First-principles data

Calculations on tetragonal InBN2 (P-4m2) with LDA yield a mean electron effective mass of 0.19 m_e.

With LDA, we obtain for BaCdF4 (P4/mmm) a mean electron effective mass of 0.47 m_e.

Calculations on tetragonal scandium aluminum nitride Sc3AlN4 (I4/mmm) (-1% biaxial strain in the (001) plane) with PBEsol (remark: doubtful: the gap is so narrow that the bands may be inverted) yield a mean electron effective mass of 0.19 m_e.

With mBJ, we obtain for rhombohedral NaNCO (R3m) (+1.5% biaxial strain in the (0001) plane) a mean electron effective mass of 0.71 m_e.

Calculations on tetragonal InAl2SbAs2 (I-4m2) with PBEsol yield a mean electron effective mass of 0.07 m_e.

Calculations on zinc-blende GaP (F-43m) (-1% biaxial strain in the (001) plane) with PBEsol yield a mean electron effective mass of 0.31 m_e. When unstrained GaP (zincblende, F-43m) is measured, the electron mass is 0.35 m_e.

With PBEsol, we obtain for rhombohedral potassium lutetium sulfide (R-3m) a mean electron effective mass of 0.50 m_e.

Calculations on β-sodium azide with LDA yield a mean electron effective mass of 1.41 m_e.

With PBEsol, we obtain for rocksalt strontium selenide (-0.8% uniaxial strain along [110]) (remark: doubtful) a mean electron effective mass of 0.37 m_e.

Calculations on nitratine (NaNO3) (R-3c) (at 2.5 GPa) with PBEsol yield a mean electron effective mass of 2.52 m_e.

With PBEsol, we obtain for LuScP2O8 (I-4m2) a mean electron effective mass of 2.89 m_e.

Calculations on trigonal barium magnesium antimonide BaMg2Sb2 (P-3m1) with PBE yield a mean electron effective mass of 0.32 m_e.

With LDA, we obtain for elpasolite Cs2NaYF6 (Fm-3m) a mean electron effective mass of 0.60 m_e.

Calculations on rhombohedral BaTiO3 (R3m) (+3% uniaxial strain along [0001]) with PBEsol (remark: doubtful) yield a mean electron effective mass of 1.19 m_e. In the lab, BaTiO3 (P4mm) shows an electron mass of 6.5 m_e (n-type).

Calculations on beta-cristobalite silica (I-42d) (at 4 GPa) with PBE+D3 yield a mean electron effective mass of 0.52 m_e. In the lab, SiO2 (amorphous) shows an electron mass of 0.5 m_e (film, tunnelling effective mass, thermally grown thin oxide, Fowler-Nordheim tunnelling).

Calculations on trigonal zinc silicon nitride (P3m1) (at 4.5 GPa) with SCAN yield a mean electron effective mass of 0.27 m_e.

With GLLB-SC, we obtain for B4 zinc oxide a mean electron effective mass of 0.24 m_e. In experiments on it, the electron mass is 0.28 m_e (density-of-states).

With PBE, we obtain for antifluorite sodium selenide (at 1 GPa) a mean electron effective mass of 0.24 m_e.

Calculations on cubic barium stannate (at 5 GPa) with PBE+D3(BJ)+SOC yield a mean electron effective mass of 0.13 m_e. In the lab, BaSnO3 (cubic perovskite, Pm-3m) shows an electron mass of 0.36 m_e (film, 7.6e+20 carriers per cm³, heavily n-type doped, nonparabolic band).

Calculations on cubic boron nitride (-1.2% uniaxial strain along [110]) with non-SCC DFTB (tight binding) yield a mean electron effective mass of 0.51 m_e.

With r2SCAN, we obtain for zinc-blende AlAs (F-43m) a mean electron effective mass of 0.31 m_e. When it is measured, the electron mass is 0.35 m_e (zincblende, X minimum).

With r2SCAN, we obtain for Sn2GeSi (P-4m2) (remark: doubtful: the gap is so narrow that the bands may be inverted) a mean electron effective mass of 0.11 m_e.

Calculations on trigonal gallium aluminum nitride GaAlN2 (P3m1) (+2% biaxial strain in the (11-20) plane, other dimensions held) with PBE+D3 yield a mean electron effective mass of 0.21 m_e.

Calculations on tetragonal rutile tin dioxide with PW91 yield a mean electron effective mass of 0.16 m_e. Measurements on it find an electron mass of 0.3 m_e (density-of-states).

Calculations on rhombohedral magnesium zinc selenide MgZnSe2 (R-3m) with WC yield a mean electron effective mass of 0.22 m_e.

Calculations on zincblende zinc selenide (F-43m) (at 1.5 GPa) with PBEsol yield a mean electron effective mass of 0.10 m_e. In experiments on ZnSe (F-43m) at ambient pressure, the electron mass is 0.13 m_e.

Calculations on rock-salt MgS (Fm-3m) (+2% biaxial strain in the (001) plane) with PBE yield a mean electron effective mass of 0.35 m_e.

Calculations on zincblende zinc sulphide (F-43m) with TASK yield a mean electron effective mass of 0.24 m_e. In the lab, ZnS (F-43m) shows an electron mass of 0.34 m_e (zincblende, average mass at zone centre).

With PBE+SOC, we obtain for trigonal indium aluminum phosphide InAlP2 (P3m1) (+1.6% biaxial strain in the (0001) plane, other dimensions held) a mean electron effective mass of 0.19 m_e.

With PBEsol+D3(BJ), we obtain for trigonal CaMg2Bi2 intermetallic (P-3m1) (remark: doubtful) a mean electron effective mass of 0.05 m_e.

Calculations on tetragonal beryllium sulfate (I-4) (+2.4% biaxial strain in the (001) plane, other dimensions held) with PBEsol yield a mean electron effective mass of 0.62 m_e.

Calculations on tetragonal indium gallium phosphide InGa3P4 (P-4m2) with LDA (remark: doubtful) yield a mean electron effective mass of 0.19 m_e.